First-principles data

Crystal & Space group & Case & experiment & Method & Result \\
\hline
HfPdSb & #62 & - & a = 6.754 Å (powder X-ray diffraction, on the paper's own axes) & DFT-r2SCAN & cell parameter a 6.636 Å; b lattice parameter 4.397 Å; length of lattice vector c 7.950 Å; volumetric mass density 11.64 g/cm3; mean distance to the closest neighbouring atom 2.741 Å; closest atom–atom distance 2.650 Å \\
Zn8S3Se3Te2 & #156 & Bi(Te) (site 1 of 2), on 1 of 6 sublattice sites & - & DFT-r2SCAN & cell parameter a 4.001 Å; length of lattice vector c 26.49 Å; mean dopant-site bond length (CN = 4) 2.615 Å; volumetric strain based on volume per atom 0.110 % \\
GaAl3N4 & Cc & As substituting for N (site 4 of 4), 1 in 16 & - & DFT-r2SCAN & cell parameter a 10.96 Å; b lattice parameter 6.341 Å; length of lattice vector c 5.496 Å; mean dopant-site bond length (CN = 4) 2.211 Å; volumetric strain based on volume per atom 5.545 % \\
CoN2O2I & #62 & C(N) (site 1 of 2), on 1 of 16 sublattice sites & - & r²SCAN+D3(BJ) & cell parameter a 10.34 Å; b lattice parameter 3.861 Å; length of lattice vector c 12.52 Å; ⟨dNN⟩ at the dopant site 1.143 Å; volumetric strain based on volume per atom 0.920 % \\
CaMgZn2Al2 & #164 & - & - & DFT-r2SCAN & cell parameter a 4.397 Å; length of lattice vector c 7.104 Å \\
BaPb2S3 & #164 & P(S) (next to 3 Ba and 3 Pb), with 16.7% phosphorus & - & DFT-r2SCAN & cell parameter a 4.313 Å; length of lattice vector c 10.63 Å; mean dopant-site bond length (CN = 6) 3.059 Å; volumetric strain based on volume per atom -0.701 % \\
CsMnF4 & #85 & Ni(Mn), on 1 of 4 sublattice sites & - & DFT-r2SCAN & cell parameter a 7.831 Å; length of lattice vector c 6.410 Å; mean dopant-site bond length (CN = 4) 1.981 Å; volumetric strain based on volume per atom -1.958 % \\
Ca2MgO3 & P-3m1 & Ga substituting for Mg, 1 in 4 & - & DFT-r2SCAN & cell parameter a 3.288 Å; length of lattice vector c 7.998 Å; mean dopant-site bond length (CN = 6) 2.301 Å; volumetric strain based on volume per atom 1.907 % \\
ordered In0.5Al0.5N & #8 & Si(Al) (site 2 of 3), on 1 of 8 sublattice sites & - & DFT-r2SCAN & cell parameter a 10.76 Å; b lattice parameter 6.612 Å; length of lattice vector c 7.880 Å; mean dopant-site bond length (CN = 4) 1.815 Å; volumetric strain based on volume per atom 0.083 % \\
CrPd3Au2 & #10 & Ti(Cr), on 1 of 4 sublattice sites & - & DFT-PBEsol & cell parameter a 3.970 Å; b lattice parameter 3.849 Å; length of lattice vector c 6.292 Å; mean dopant-site bond length (CN = 12) 2.750 Å; volumetric strain based on volume per atom 0.236 % \\
Na2TeO3 & #14 & - & - & DFT-HSE06 & cell parameter a 4.960 Å; b lattice parameter 10.30 Å; length of lattice vector c 6.884 Å \\
PbSnSSe & Cm & Al substituting for Sn (5-fold site), 1 in 6 & - & DFT-r2SCAN & cell parameter a 14.77 Å; b lattice parameter 4.124 Å; length of lattice vector c 8.507 Å; mean dopant-site bond length (CN = 5) 2.511 Å; volumetric strain based on volume per atom -3.131 % \\
YScZn6 & #123 & Cu(Zn) (next to 8 Zn), on 1 of 24 sublattice sites & - & DFT-r2SCAN & cell parameter a 4.533 Å; length of lattice vector c 6.448 Å; mean dopant-site bond length (CN = 8) 2.661 Å; volumetric strain based on volume per atom -0.642 % \\
Cu2HgSnSe3Te & #8 & - & - & DFT-r2SCAN & cell parameter a 8.441 Å; b lattice parameter 8.427 Å; length of lattice vector c 7.187 Å \\
NaSe2 & #122 & S(Se) (4-fold site), on 1 of 32 sublattice sites & - & DFT-r2SCAN & cell parameter a 10.25 Å; length of lattice vector c 12.10 Å; ⟨dNN⟩ at the dopant site 2.224 Å; volumetric strain based on volume per atom -0.480 % \\
Rb2PbSn2Se4 & #12 & - & - & DFT-HSE06 & cell parameter a 18.05 Å; b lattice parameter 4.233 Å; length of lattice vector c 8.893 Å; volumetric mass density 5.160 g/cm3; mean distance to the closest neighbouring atom 2.885 Å; cell angle beta (conventional cell) 118.1 ° \\
WFePd6 & P4/mmm & Ni substituting for Fe, 1 in 4 & - & DFT-r2SCAN & cell parameter a 3.890 Å; length of lattice vector c 7.732 Å; mean dopant-site bond length (CN = 12) 2.770 Å; volumetric strain based on volume per atom -0.191 % \\
TiNbSb & #107 & - & - & DFT-r2SCAN & cell parameter a 3.545 Å; length of lattice vector c 8.873 Å; volumetric mass density 7.817 g/cm3; mean distance to the closest neighbouring atom 2.900 Å; closest atom–atom distance 2.891 Å \\
Rb2Li2ThO4 & #12 & N(O) (4-fold site), on 1 of 16 sublattice sites & - & DFT-r2SCAN & cell parameter a 12.78 Å; b lattice parameter 3.632 Å; length of lattice vector c 6.744 Å; mean dopant-site bond length (CN = 4) 2.166 Å; volumetric strain based on volume per atom 0.355 % \\
Y3SnTe2 & #71 & I(Te), with 25% iodine & - & DFT-r2SCAN & cell parameter a 4.419 Å; b lattice parameter 6.179 Å; length of lattice vector c 13.26 Å; mean dopant-site bond length (CN = 6) 3.275 Å; volumetric strain based on volume per atom 1.035 % \\
perovskite ZnGeO3 & #62 & S(O) (4-fold site), on 1 of 24 sublattice sites & - & DFT-HSE06 & cell parameter a 5.095 Å; b lattice parameter 7.508 Å; length of lattice vector c 5.013 Å; mean dopant-site bond length (CN = 4) 2.237 Å; volumetric strain based on volume per atom 3.722 % \\
Zr3NO & #148 & - & - & DFT-r2SCAN & cell parameter a 5.641 Å; length of lattice vector c 15.70 Å \\
BaCaZnP2 & #36 & Sr(Ca), on 1 of 12 sublattice sites & - & DFT-r2SCAN & cell parameter a 4.226 Å; b lattice parameter 16.85 Å; length of lattice vector c 7.038 Å; mean dopant-site bond length (CN = 13) 3.277 Å; volumetric strain based on volume per atom 0.772 % \\
RhPt2CuAl8 & P422 & - & - & DFT-PBEsol & cell parameter a 6.003 Å; length of lattice vector c 5.180 Å \\
InSbTe2 & #160 & Se(Te) (site 1 of 2), on 1 of 14 sublattice sites & - & DFT-r2SCAN & cell parameter a 4.356 Å; length of lattice vector c 24.32 Å; mean dopant-site bond length (CN = 6) 3.028 Å; volumetric strain based on volume per atom -0.591 % \\
Zr3O & R-3c & W substituting for Zr, 4.17% W & - & DFT-r2SCAN & cell parameter a 5.645 Å; length of lattice vector c 15.50 Å; mean dopant-site bond length (CN = 2) 2.181 Å; volumetric strain based on volume per atom -1.389 % \\
Ni5Sn & R32 & - & - & DFT-r2SCAN & cell parameter a 4.426 Å; length of lattice vector c 12.66 Å \\
Pt2S2SeTe & Cm & - & - & r²SCAN+D3(BJ) & cell parameter a 12.32 Å; b lattice parameter 3.710 Å; length of lattice vector c 12.43 Å \\
BaNiO3 & P63mc & Ca substituting for Ba, 1 in 6 & - & DFT-PBEsol & cell parameter a 5.527 Å; length of lattice vector c 4.799 Å; mean dopant-site bond length (CN = 18) 3.053 Å; volumetric strain based on volume per atom -1.989 % \\
L12 Ni3Ge & #221 & Nb(Ge), on 1 of 8 sublattice sites & - & DFT-r2SCAN & cell parameter a 3.547 Å; mean dopant-site bond length (CN = 12) 2.530 Å; volumetric strain based on volume per atom 1.195 % \\
AgCd2GaSe4 & #121 & Sb(Se), on 1 of 16 sublattice sites & - & DFT-r2SCAN & cell parameter a 6.110 Å; length of lattice vector c 11.65 Å; mean dopant-site bond length (CN = 4) 2.713 Å; volumetric strain based on volume per atom 1.262 % \\
wolframite-type MgMoO4 & - & Mn(Mo), on 1 of 4 sublattice sites & - & DFT-r2SCAN & cell parameter a 4.661 Å; b lattice parameter 5.637 Å; length of lattice vector c 4.846 Å; mean dopant-site bond length (CN = 4) 1.753 Å; volumetric strain based on volume per atom -2.297 % \\